Compound & Space group & Case & lab value & Method & Volume [A^3/atom] \\
\hline
tetragonal RuCs$_{2}$O$_{2}$Cl$_{4}$ & I4/mmm & - & - & DFT (r2SCAN) & 29.3 \\
monoclinic Ga$_{2}$AlP$_{2}$Sb & Cm & (100) in-plane biaxial strain of +1% & - & DFT-PBEsol & 23.1 \\
cubic GeF$_{4}$ & I-43m & pressure: 3 GPa & GeF4 (I-43m) at ambient pressure: volume 16.50 Å³/atom (diffraction) & HSE06+D3 & 13.6 \\
AlB2-type HfB$_{2}$ & P6/mmm & +3% strain applied along the [11-20] axis & unstrained HfB2 (P6/mmm): volume 9.90 Å³/atom (diffraction) & PET-OMAD-S (machine-learned potential) & 9.9 \\
cubic AuCs$_{4}$Cl$_{3}$ & Pm-3m & - & - & hybrid DFT (HSE06) & 45.3 \\
rhombohedral AlKC$_{2}$O$_{6}$ & R-3 & - & - & r2SCAN-L & 11.4 \\
triclinic CaBaGe$_{4}$S$_{10}$ & P1 & - & - & DFT-PBEsol & 22.2 \\
AlP & P42/mnm & - & - & GFN1-xTB (tight binding) & 22.5 \\
cubic Al$_{4}$NbLu & F-43m & - & - & hybrid DFT (HSE06) & 17.3 \\
tetragonal Y$_{2}$SiAlC & P4/mmm & - & - & PET-OMat-S (machine-learned potential) & 18.9 \\
orthorhombic IrRu$_{2}$W & Ama2 & - & - & r2SCAN+SOC & 14.2 \\
orthorhombic Li$_{2}$GeSe$_{2}$Te & Imm2 & - & - & DFT (r2SCAN) & 25.8 \\
tetragonal Al$_{2}$Ag$_{2}$La & I4/mmm & +2% strain applied along the [110] axis & - & DFT (r2SCAN) & 21.6 \\
MgCdS2 & R3m & -0.75% biaxial strain in the (0001) plane & - & mBEEF & 23.9 \\
rhombohedral NbRb$_{3}$SeTe$_{3}$ & R3m & (0001) in-plane biaxial strain of +2.4% & - & DFT (r2SCAN) & 43.5 \\
tetragonal ZnPd$_{6}$Hf & P4/mmm & - & - & mBEEF & 14.9 \\